Q: What does DFT-PBEsol give for NbMoSi4 (Cmmm)?
A: The resistivity at 300 K is 15.0 μΩ cm.

Q: What does DFT-PBEsol give for ordered Hf0.5Ti0.5C (I41/amd)?
A: The resistivity at 300 K is 17.3 μΩ cm.

Task: estimate the DFT-PBEsol result for NbAl (I41/amd).
Answer: resistivity at 300 K 24.0 μΩ cm

Q: What does DFT-PBEsol give for B2 RhAl (Pm-3m) (at 6 GPa)?
A: The resistivity at 300 K is 3.9 μΩ cm.

Task: estimate the DFT-r2SCAN result for MoVC (P3m1).
Answer: resistivity at 300 K 12.6 μΩ cm

Q: What does DFT-PBEsol give for TiTa2N3 (P-6m2)?
A: The resistivity at 300 K is 28.4 μΩ cm.

Q: What does DFT-r2SCAN give for hcp magnesium (P63/mmc) (+0.5% biaxial strain in the (0001) plane)?
A: The resistivity at 300 K is 4.2 μΩ cm.
In the lab, unstrained Mg (P63/mmc) shows a resistivity of 4.35 μΩ cm (293 K, electrical conductivity).

Task: estimate the DFT-r2SCAN result for LaIn3 (Pm-3m) (+4.5% uniaxial strain along [110]).
Answer: resistivity at 300 K 19.4 μΩ cm
In experiments on unstrained LaIn3 (AuCu3 type, Pm-3m), the resistivity is 15.7 μΩ cm (single crystal, 300 K, four-probe dc).

Q: What does DFT-r2SCAN give for TiHfCN (P4/mmm)?
A: The resistivity at 300 K is 16.0 μΩ cm.

Task: estimate the DFT-PBEsol result for Zr4CN3 (Pm-3m) (on the lattice of Ti4CN3).
Answer: resistivity at 300 K 6.1 μΩ cm

Q: What does DFT-r2SCAN give for WNb (Pm-3m)?
A: The resistivity at 300 K is 4.7 μΩ cm.

Q: What does DFT-PBEsol give for ordered Hf0.5Ti0.5N (P4/nmm) (2 + 2 superlattice)?
A: The resistivity at 300 K is 25.4 μΩ cm.

Q: What does DFT-r2SCAN give for D022 tantalum trialuminide (I4/mmm) (-3.6% biaxial strain in the (110) plane) (remark: doubtful)?
A: The resistivity at 300 K is 21.0 μΩ cm.
Experiment gives unstrained TaAl3 (I4/mmm) a resistivity of 141.9 μΩ cm.

Q: What does DFT-PBEsol give for WTiN (Pmn21)?
A: The resistivity at 300 K is 21.6 μΩ cm.

Task: estimate the DFT-PBEsol result for Mo2CSi (P-6m2).
Answer: resistivity at 300 K 20.8 μΩ cm

Task: estimate the DFT-PBEsol result for hcp hafnium (P63/mmc) (-2% biaxial strain in the (0001) plane).
Answer: resistivity at 300 K 31.8 μΩ cm
Measurements on unstrained Hf (hcp, P63/mmc) find a resistivity of 32 μΩ cm.

Task: estimate the DFT-r2SCAN result for AuIn2 (Fm-3m).
Answer: resistivity at 300 K 7.9 μΩ cm
In experiments on it, the resistivity is 8 μΩ cm (295 K, quoted from Jan et al.).

Task: estimate the DFT-PBEsol result for LaRh2Si2 (I4/mmm).
Answer: resistivity at 300 K 27.8 μΩ cm

Q: What does DFT-PBEsol give for IrCu (P-6m2)?
A: The resistivity at 300 K is 20.0 μΩ cm.

Q: What does DFT-PBEsol give for L12 YIn3 (-1.5% biaxial strain in the (001) plane)?
A: The resistivity at 300 K is 12.0 μΩ cm.
Measurements on unstrained YIn3 (Pm-3m) find a resistivity of 8 μΩ cm (single crystal, 295 K, four-wire resistance).

Q: What does DFT-PBEsol give for hexagonal PtSn (-3.6% biaxial strain in the (0001) plane)?
A: The resistivity at 300 K is 10.6 μΩ cm.

Task: estimate the DFT-PBEsol result for PtSb (P63/mmc) (on the lattice of NiSb).
Answer: resistivity at 300 K 12.3 μΩ cm

Task: estimate the DFT-PBEsol result for bcc vanadium (-0.5% biaxial strain in the (001) plane) (remark: doubtful).
Answer: resistivity at 300 K 23.5 μΩ cm
Measurements on unstrained V (Im-3m) find a resistivity of 19.9 μΩ cm (293 K).

Q: What does DFT-r2SCAN give for bcc rubidium (at 1.5 GPa)?
A: The resistivity at 300 K is 2.3 μΩ cm.
Experiment gives Rb (Im-3m) at ambient pressure a resistivity of 12.8 μΩ cm (293 K).